Simulation summary

crystal & symmetry & case & method & result & experiment \\
\hline
Pd & - & - & CHGNet 0.3.0 (machine-learned potential) & VRH shear modulus G 30.66 GPa; E_VRH 86.48 GPa; C11 183.1 GPa; C12 150.3 GPa; C44 46.64 GPa; Poisson's ratio from the Hill-averaged bulk and shear moduli 0.411 & shear modulus = 43 GPa (polycrystal), Young's modulus = 112 GPa (fcc, 298 K), C11 = 221 GPa (fcc, single crystal), C12 = 177.1 GPa (single crystal, 293 K, ultrasonic), C44 = 71 GPa (single crystal), Poisson's ratio = 0.39 (fcc, 298 K, annealed) \\
Cs2NaYCl6 & Fm-3m & - & DFT-PBEsol & mass per unit volume 3.256 g/cm³; mean nearest-neighbour distance 2.845 Å; lattice constant a 10.64 Å; avg. NN distance at the Y site (6 neighbors) 2.600 Å & a = 10.74 Å (diffraction) \\
ordered Hf0.75Ti0.25N & Pm-3m, #221 & (111) in-plane biaxial strain of +1% & SevenNet-0 (machine-learned potential) & E_strain 2.041 meV per atom; avg. in-plane stress (+ = tension) 2.902 GPa & - \\
Al4PAs2Sb & Pmm2, #25 & - & GW (G₀W₀@PBE) & theoretical lowest direct bandgap 1.420 eV & - \\